First-principles data

Task: estimate the DD-r2SCANH result for Mg₃Ta₆O₁₁ (P3̄m1).
Answer: calculated widest DOS gap near the Fermi level EF 1.721 eV and calculated occupied-unoccupied gap 1.721 eV

Q: What does PBEsol give for Ni₂Se₃ (R3̄)?
A: The calculated band gap Eg is 0.00 eV.

Task: estimate the vdW-DF3-opt1 result for PdB11Si4 (P1) (close pair) (remark: doubtful: it includes the strain energy of another functional's geometry).
Answer: pairwise interaction energy ΔE_int (positive = repulsive) -4.351 eV

Task: estimate the LDA result for the point defect Ge_{As} (site 3 of 4) in In₂AlPAs₂ (P3m1) (1 of 16 replaced) (remark: doubtful: the moment doesn't fit the electron count, so bands are partly filled on this k-mesh).
Answer: calculated occupied-unoccupied gap 0.000 eV

Task: estimate the MACE-MPA-0 (machine-learned potential) result for the point defect Sr_{Y} in LaYOs₄ (F4̄3m) (1 of 4 replaced).
Answer: ΔE_sub 1.76 eV

Q: What does PBEsol give for Ag2HgSnSe4 (Pmn21)?
A: The calculated band gap Eg is 0.00 eV.

Task: estimate the r2SCAN result for the point defect Cd_{W} in hexagonal WC (P6̄m2) (1 of 18 replaced).
Answer: electronic density of states near the Fermi level (within about 0.4 eV) 0.198 states/eV per atom

Task: estimate the r2SCAN result for Ta4CoIr3Ge4 (R3m).
Answer: formation enthalpy -0.30 eV per atom

Task: estimate the r2SCAN result for the point defect V_{P}⁰ (site 1 of 3) in ordered In₀.₄Ga₀.₆P (C2) (30-atom simulation cell, with respect to the elemental phases).
Answer: energy of formation 3.28 eV

Q: What does TM give for the point defect Br_{S} in CsYbS₂ (P6₃/mmc) (1 of 16 replaced)?
A: The electronic density of states near the Fermi level (within about 0.4 eV) is 0.176 states/eV per atom.

Measurements on Ni3Sn4 (C2/m) find a density of 8.65 g/cm³ (298 K).
Q: What does r2SCAN give for Ni₃Sn₄ (R3̄m)?
A: The lattice parameter a is 4.101 Å, the unit-cell parameter c is 26.23 Å, the crystallographic density Dx is 8.485 g/cm³, the average nearest-neighbor distance is 2.559 Å and the minimum nearest-neighbour distance is 2.496 Å.

Q: What does HSE06 give for the point defect P_{Se} (site 1 of 3) in ordered NbWS₂.₅Se₁.₅ (P1) (1 of 6 replaced) (remark: doubtful: it includes the strain energy of another functional's geometry)?
A: The ΔE_sub is 1.52 eV.

Q: What does r2SCAN give for Sn₂Pb₂HgSe₅ (Cm) (remark: doubtful: the gap is so narrow that the bands may be inverted)?
A: The directional harmonic mean hole mass ⟨1/mh*⟩⁻¹ is 0.214 m_0.

Q: What does HSE06 give for the point defect Y_{Yb} in C14 YbOs₂ (1 of 12 replaced)?
A: The electronic density of states near the Fermi level (within about 0.4 eV) is 0.886 states/eV per atom.

Task: estimate the r2SCAN result for Fe₂CoPd₉ (P4/mmm).
Answer: electronic density of states near the Fermi level (within about 0.4 eV) 0.767 states/eV per atom, spin polarisation near the Fermi level -45.50 % and highest spin magnetic moment among all atomic sites 3.575 μ_B

Task: estimate the HSE06 result for the point defect V_{Co}⁰ in CeCo₃B₂ (P6/mmm) (36-atom simulation cell, with respect to the elemental phases) (remark: doubtful: it includes the strain energy of another functional's geometry).
Answer: energy of formation 2.47 eV

Q: What does PBEsol give for a (010)-oriented film of MnPdTe₄ (t_film ≈ 8 Å, surface ∥ parent {11-20}_hex, Cd replacing the outermost Mn) (remark: doubtful)?
A: The spin polarisation near the Fermi level is -11.95 %.

Q: What does r2SCAN give for a neutral Al vacancy (site 1 of 3) in Ti4AgAl5 (P4/mmm) (40-atom cell, from the pure elements)?
A: The energy of formation is 2.96 eV.

Task: estimate the HSE06 result for ordered Ba₀.₇₅Sr₀.₂₅CdSbBr (Pm) (remark: doubtful: it includes the strain energy of another functional's geometry).
Answer: energy of mixing ΔE_mix (reference states: SrCdSbBr and BaCdSbBr, both in space group R3̄m) -1.016 meV/atom

Q: What does OFR2 give for the point defect V_{La}⁰ in LaPtAs (P6₃/mmc) (24-atom simulation cell, with respect to the elemental phases) (remark: doubtful: it includes the strain energy of another functional's geometry)?
A: The energy of formation is 5.05 eV.

Q: What does vdW-DF-cx give for a (110) slab of Sc₂RhPd (P4/mmm) (9.0 Å slab)?
A: The electronic density of states near the Fermi level (within about 0.2 eV) is 0.685 states/eV per atom.

Q: What does vdW-DF-C09 give for damiaoite (PtIn₂)?
A: The electronic density of states near the Fermi level (within about 0.4 eV) is 0.388 states/eV per atom.

Q: What does r2SCAN give for the point defect Sbᵢ⁰ in In₄Al₂As₅Sb (P3m1) (36-atom simulation cell, with respect to the elemental phases) (remark: doubtful: the cell, or its vacuum, may be too small for this result)?
A: The energy of formation is 3.39 eV.

In experiments on undoped MgTe (F-43m), the band gap is 3.67 eV (2 K).
Task: estimate the HSE06 result for As substituting for Te in MgTe (Imm2) (under +0.5% of biaxial strain in the (110) plane, 1 in 16).
Answer: calculated widest DOS gap near the Fermi level EF 2.454 eV and highest spin magnetic moment among all atomic sites 0.257 μ_B

Q: What does SOGGA give for the point defect Oᵢ⁰ in half-Heusler GdNiBi (calculated in a cell of 24 atoms)?
A: The M_tot per cell is 56 μ_B and the highest spin magnetic moment among all atomic sites is 6.813 μ_B.

Q: What does HSE06 give for KNbO₃ (Pm)?
A: The calculated widest DOS gap near the Fermi level EF is 3.003 eV and the calculated occupied-unoccupied gap is 3.003 eV.

Task: estimate the r2SCAN result for a (101) slab of PtGaSi (P4/nmm) (10.1 Å slab).
Answer: surface formation energy 1.01 J m⁻²

Q: What does r2SCAN give for the point defect As_{Al} (11-fold site) in delta-Al₃Ni₂ (1 of 18 replaced)?
A: The lattice parameter a is 4.006 Å, the unit-cell parameter c is 4.852 Å, the ⟨d⟩ from the doped site to its 11 NNs is 2.670 Å and the relative variation of the volume per atom is 0.006 %.

Q: What does r2SCAN give for the point defect Ge_{S}⁰ (site 4 of 4) in KLaGeS₄ (P2₁) (calculated in a cell of 28 atoms)?
A: The average outward displacement of the defect's nearest neighbors is -0.331 Å and the maximum host-atom displacement Δr_max is 0.508 Å.

Q: What does HSE06 give for Co substituting for Nb in NbS (P3m1) (1 in 18)?
A: The electronic density of states near the Fermi level (within about 0.4 eV) is 0.429 states/eV per atom.

Q: What does OFR2 give for the point defect Au_{Ir} (site 3 of 3) in RuIr₃ (C2/m) (1 of 24 replaced)?
A: The electronic density of states near the Fermi level (within about 0.4 eV) is 0.937 states/eV per atom.

Task: estimate the HSE06+D3(BJ) result for ordered In₀.₅Ga₀.₅S₀.₂₅Se₀.₇₅ (P3m1).
Answer: calculated widest DOS gap near the Fermi level EF 1.093 eV and calculated occupied-unoccupied gap 1.093 eV